Formula & Space group & System & Method & Remark & Result & measured \\
\hline
InGa$_{3}$As$_{4}$ & Amm2, no. 38 & +1.5% (001) biaxial strain & SevenNet-0 (machine-learned potential) & - & energy relative to the unstrained cell 2.482 meV/atom; mean in-plane stress, positive in tension 1.034 GPa & - \\
Ga$_{4}$Al$_{2}$P$_{5}$As & Pmm2, no. 25 & pressure: 3 GPa & DFT (PBEsol) & - & lattice constant a 3.836 Å; lattice constant b 3.837 Å; lattice constant c 16.26 Å; density 3.904 g/cm³; mean distance to the nearest neighbour 2.343 Å; shortest distance from Ga to its first shell of neighbours 2.336 Å & - \\
vacancy-ordered double perovskite cesium hexachlorostannate & Fm-3m, no. 225 & -2% (110) biaxial strain & DFT (PBE) & - & volume 33.8 Å³ per atom & unstrained Cs2SnCl6 (Fm-3m): volume 30.97 Å³/atom (diffraction) \\
In$_{4}$Al$_{3}$P$_{3}$As$_{4}$ & R3m, no. 160 & - & DFT (PBE) & doubtful: the gap is so narrow that the bands may be inverted & mean electron effective mass 0.04 electron masses & - \\
Al$_{3}$PAs$_{2}$ & P3m1, no. 156 & - & GFN1-xTB (tight binding) & without LO-TO splitting & highest zone-center phonon frequency 429 cm⁻¹ & - \\
CdSe (cadmium selenide) & P6$_{3}$mc, no. 186 & - & DFT-LDA & - & volume 27.3 Å³ per atom & - \\
MoW$_{3}$S$_{2}$Se$_{6}$ & - & sheet, biaxially strained in plane by -1% & GFN1-xTB (tight binding) & - & hole mass (harmonic mean over directions) 0.875 m_e; energy relative to the unstrained cell 2.347 meV/atom; mean in-plane stress, positive in tension -1.241 N/m & - \\
B$_{2}$NAs & C2/m, no. 12 & in the B$_{2}$NP lattice & r2SCAN+rVV10 & doubtful: the cells may differ in a second way, such as a distortion that only some of them made, so their differences needn't come from the stated change & mean distance to the nearest neighbour 1.606 Å; mean distance from the As site to its 3 nearest neighbours 2.069 Å & - \\
Cd2Zn3S3Se2 & R3m & +3% uniaxial strain along [0001], other dimensions held & DFT-LDA & - & calculated smallest direct gap 1.117 eV & - \\
Sc2InN3 & Immm & +2.4% biaxial strain in the (001) plane, other dimensions held & RPBE & - & energy relative to the unstrained cell 17.78 meV/atom; mean in-plane stress, positive in tension 9.116 GPa & - \\
TiNiSi$_{2}$ & P4/mmm, no. 123 & - & revPBE & - & density of states within about 0.2 eV of the Fermi level 0.506 states/eV per atom; mean Fermi velocity 4.102 10⁵ m/s & - \\
CuMnO2 & P-1 & at 10 GPa & hybrid DFT (HSE06) & - & largest spin moment on one atom 3.698 μB & CuMnO2 (triclinic, magnetically ordered, P-1) at ambient pressure: ordered moment 3.05 μB (powder, for Mn, earlier neutron diffraction) \\
TiCoCu2 & P4mm & at 6 GPa & DFT (PBEsol) & - & change in volume -3.145 % & - \\
w-boron nitride & - & +1.5% (0001) biaxial strain & non-SCC DFTB (tight binding) & - & hole mass (harmonic mean over directions) 0.804 m_e; energy relative to the unstrained cell 6.306 meV/atom; mean in-plane stress, positive in tension 10.15 GPa & - \\
L12 FeNi3 & Pm-3m & +2% biaxial strain in the (001) plane & CHGNet 0.3.0 (machine-learned potential) & - & volume 11.0 Å³ per atom & unstrained FeNi3 (Pm-3m): volume 11.14 Å³/atom (diffraction) \\
AlGa4P3As2 & R3m & - & PET-OMat-S (machine-learned potential) & - & shear modulus (Hill average) 43.85 GPa; Young's modulus (Hill average) 108.7 GPa; elastic constant C11 135.6 GPa; elastic constant C12 41.18 GPa; elastic constant C13 31.84 GPa; elastic constant C33 145.4 GPa & - \\